First-principles data

[MS2] Al2NP (R3m): volume per atom = 15 Å^3/atom
[GGA-PBE] Sn3Ge7C2 (Cm): heat of formation = 0.5 eV atom⁻¹
[GGA-PBE] PbSiGe2 (R3m): θ_D from the mean sound velocity = 235.2 K
[PET-OMAD-S (machine-learned potential)] Al2Nb3TiC2 (P-3m1), (0001) biaxial strain, ε = +1%: volume per atom = 14 Å^3/atom
[GGA-PBE] fluorite-type CoSi2 (Fm-3m), shear strain of +3% between the [001] and [110] directions (remark: without LO-TO splitting): ω_max(Γ) = 338 cm-1
[GGA-PBE] ZrHf2Lu (Pmm2): density of states within about 0.2 eV of the Fermi energy = 0.804 states/eV per atom, avg. Fermi velocity v_F = 2.828 10⁵ m/s, arithmetic mean of the Voigt and Reuss shear moduli = 53.71 GPa, Young's modulus (Voigt–Reuss–Hill average) = 134.5 GPa, ν_H = 0.252, longitudinal sound velocity v_l (polycrystalline) = 3.861 km s⁻¹
[GGA-PBE] SnVSe4, two-dimensional crystal, in-plane strain: +1.6%, biaxial (remark: doubtful): net magnetization = 0.1 Bohr magnetons per atom
[r2SCAN+rVV10] Ga4N3Sb (P3m1): lattice parameter a = 3.164 angstrom, lattice constant c = 14.07 angstrom, mass per unit volume = 6.027 g cm⁻³, average nearest-neighbor distance ⟨d_NN⟩ = 2.043 angstrom, shortest Ga–neighbor distance in the first coordination shell = 1.937 angstrom, longest Ga bond length in the first coordination shell = 1.991 angstrom
[GGA-PBE] TiMoAlC (P-3m1), at 4 GPa: density of states within about 0.2 eV of the Fermi energy = 0.304 states/eV per atom
[GGA-PBEsol] ZrHf5N6 (C2/m), (001) biaxial strain, ε = -1%: density of states within about 0.4 eV of the Fermi energy = 0.293 states/eV per atom, elastic strain energy = 3.718 meV/atom, avg. in-plane stress (+ = tension) = -5.131 GPa
[GGA-PBEsol] In3P2As (Pmm2), (001) biaxial strain, ε = +1% (remark: doubtful: the gap is so narrow that the bands may be crossed or inverted): calculated smallest direct gap = 0.127 eV
[HSEsol] Mo2SSe3, sheet, +2% uniaxial strain in its plane, at right angles to a shortest lattice vector, other dimensions held (remark: doubtful): VBM depth below vacuum = 5.8 eV
[SCAN] AgW4 (I4/mmm): density of states within about 0.2 eV of the Fermi energy = 0.827 states/eV per atom
[GGA-PBEsol] L12 InPt3 (Pm-3m): mass per unit volume = 18.33 g cm⁻³, average nearest-neighbor distance ⟨d_NN⟩ = 2.820 angstrom, lattice parameter a = 3.988 angstrom, mean distance d_avg of the 12 nearest atoms from the In site = 2.820 angstrom [observed: density 18.33 g/cm³ (yixunite, given as specific gravity), a = 3.988 Å (diffraction)]
[MACE-MPA-0 (machine-learned potential)] IrTi2HfSi4 (Pm): heat of formation = -0.6 eV atom⁻¹
[GGA-PBE] MoMnB2 (I41md): mass per unit volume = 7.565 g cm⁻³, average nearest-neighbor distance ⟨d_NN⟩ = 2.036 angstrom, lattice parameter a = 3.050 angstrom, lattice constant c = 16.28 angstrom, mean distance d_avg of the 6 nearest atoms from the Mn site = 2.221 angstrom
[GGA-PBEsol] Ti3Mo3Si5 (Cm), at 3 GPa: mass per unit volume = 5.731 g cm⁻³, average nearest-neighbor distance ⟨d_NN⟩ = 2.408 angstrom, shortest Mo–neighbor distance in the first coordination shell = 2.322 angstrom, longest Mo bond length in the first coordination shell = 2.746 angstrom, relative volume variation = -10.15 %
[GGA-PBE] BiYTeSe (R3m): heat of formation = -0.7 eV atom⁻¹
[GGA-PBE] alpha-Zr, uniaxial strain ε = +1% along [11-20]: lattice parameter a = 3.233 angstrom, lattice constant c = 5.158 angstrom, mass per unit volume = 6.447 g cm⁻³, average nearest-neighbor distance ⟨d_NN⟩ = 3.184 angstrom, shortest Zr–neighbor distance in the first coordination shell = 3.184 angstrom, longest Zr bond length in the first coordination shell = 3.265 angstrom [observed: unstrained Zr (P63/mmc): density 6500 kg/m³ (343 K); unstrained Zr (α, P63/mmc): a = 3.232, c = 5.148 Å]
[GGA-PBEsol] CdMgS2 (R3m): heat of formation = -1.0 eV atom⁻¹
[PET-OMat-S (machine-learned potential)] SnCdCu2 (P-6m2), (11-20) biaxial strain, ε = -1.2%: volume per atom = 19 Å^3/atom
[GGA-PBEsol] Y2NiCoO6 (P-6m2) (remark: not the ground state): heat of formation = -2.2 eV atom⁻¹
[MACE-MPA-0 (machine-learned potential)] Sn3CaBa2O9 (P4/mmm): elastic tensor component C44 = 72.39 GPa, ν_H = 0.257, longitudinal sound velocity v_l (polycrystalline) = 6.243 km s⁻¹, shear sound speed (polycrystalline) = 3.572 km s⁻¹, θ_D from the mean sound velocity = 487.5 K
[vdW-DF] NbScCa2O6 (P4/mmm), under 4.5 GPa pressure: volume per atom = 13 Å^3/atom